First-principles data

| formula | symmetry | case | method | volume [Å3/atom] | measured |
|---|---|---|---|---|---|
| YNi₃Au₂ | P6/mmm | - | BEEF-vdW | 16.7 | - |
| BeZnS₂ | P-4m2 | +1.5% [001] uniaxial strain | DFT-PBEsol | 16.6 | - |
| CsTlGeCl₅Br | Imm2 | - | DFT-HSE06 | 31.2 | - |
| Ba₄TeSeH₄ | Cmmm | - | SCAN+rVV10 | 25.3 | - |
| BaPdF₆ (barium hexafluoropalladate(IV)) | Fm-3m | - | r2SCAN+SOC | 22.4 | - |
| merenskyite (palladium ditelluride) | - | +1% [11-20] uniaxial strain | MS1 | 24.0 | unstrained PdTe2 (P-3m1): volume = 23.90 Å³/atom (113 K, diffraction) |
| KNbO3 | P4mm | -3% uniaxial strain along [001] | PET-MAD-S 1.6 (machine-learned potential) | 12.8 | unstrained KNbO3 (P4mm): volume = 12.98 Å³/atom (diffraction) |
| tetrarooseveltite (bismuth orthoarsenate) | - | - | DFT (LDA) | 12.2 | volume = 12.58 Å³/atom (diffraction) |
| CaCuPN | P4/nmm | - | DFT-PBEsol | 14.0 | - |
| SrNaN | I4mm | - | WC | 17.3 | - |
| Zn₂SSe | P3m1 | +1% (0001) biaxial strain | DFT-PBEsol | 21.1 | - |
| CdSiAs2 | P-4m2 | - | DFT-PBEsol | 23.9 | - |
| NaGa₄ | I4/mmm | - | DFT-PBEsol | 19.5 | volume = 19.96 Å³/atom (diffraction) |
| YScIn₂N₄ | R-3m | +1.6% [0001] uniaxial strain | DFT-r2SCAN | 13.0 | - |
| ScGaZnO₄ | R3m | -0.75% (0001) biaxial strain | DFT-r2SCAN | 11.2 | - |
| CsBaF₃ | R3c | - | PBE0+SOC | 25.3 | - |
| ZrTaS₄ | Cm | - | r2SCAN+D3(BJ) | 20.9 | - |
| Cs₂BaCl₄ | I4/mmm | - | PBE0 | 44.9 | - |
| LaSeO₃Cl | P2₁/m | - | DFT-PBEsol | 23.1 | - |
| Ba₂TeH₂ | I4/mmm | - | SevenNet-0 (machine-learned potential) | 27.9 | - |
| Sr₂CuGa₃ | Pmm2 | - | DFT-PBEsol | 23.8 | - |
| ScZnGaSi | Pmmm | - | mBEEF | 16.2 | - |
| CsLi₂Sb | Amm2 | - | CAM-B3LYP | 32.8 | - |
| zinc-blende ZnTe | - | - | PBEsol+D3(BJ) | 27.0 | volume = 28.08 Å³/atom (diffraction) |